DFT results

Cs$_{2}$MgPbSe$_{3}$S in Cm, No. 8; PBEsol; average volume per atom: 32 Å³ per atom
intermetallic Zr$_{2}$AuAg in I4/mmm, No. 139; HSE12; average volume per atom: 20 Å³ per atom
TlCdRhI$_{6}$ (thallium cadmium rhodium iodide) in P312, No. 149; r2SCAN+D3(BJ)-ATM+SOC; average volume per atom: 38 Å³ per atom
SrNiF$_{6}$ (strontium nickel fluoride) in R$\bar{3}$m, No. 166, pressure: 16 GPa; LDA; average volume per atom: 10 Å³ per atom; vs measured: SrNiF6 (R-3m) at ambient pressure: volume = 12.02 Å³/atom (diffraction)
AgZnGaS3 in Cm; PET-OMAD-S (machine-learned potential); average volume per atom: 20 Å³ per atom
Ba$_{2}$CuO$_{2}$F in R$\bar{3}$m, No. 166, +1% isotropic strain within the (0001) plane; vdW-DF-cx; average volume per atom: 22 Å³ per atom
Ir2PdZn4 in I4/mmm; PBEsol; average volume per atom: 15 Å³ per atom
Ca3InO in Pm-3m; r2SCAN; average volume per atom: 23 Å³ per atom
LiBeAs (lithium beryllium arsenide) in P4/nmm, No. 129, -1.5% isotropic strain within the (100) plane; PBEsol; average volume per atom: 14 Å³ per atom; vs measured: unstrained LiBeAs (P4/nmm): volume = 14.57 Å³/atom (diffraction)
AuLiCuPSe$_{4}$ in I$\bar{4}$, No. 82; r2SCAN+SOC; average volume per atom: 22 Å³ per atom
Ba$_{3}$OSe$_{2}$ in P$\bar{3}$m1, No. 164; HSE06; average volume per atom: 31 Å³ per atom
ZnC$_{4}$H$_{4}$SeS$_{3}$ in P1, No. 1; PBEsol; average volume per atom: 17 Å³ per atom
YAlCO in R$\bar{3}$m, No. 166; HSE06; average volume per atom: 13 Å³ per atom
CsPbInCl$_{6}$ (cesium lead indium chloride) in P312, No. 149, uniaxial strain ε = -2.4% along [11$\bar{2}$0]; r2SCAN; average volume per atom: 37 Å³ per atom
CaLaAsSe in R3m; r2SCAN+D3(BJ); average volume per atom: 28 Å³ per atom
galena (lead sulphide); LDA; average volume per atom: 25 Å³ per atom; vs measured: volume = 26.06 Å³/atom (250 K, diffraction)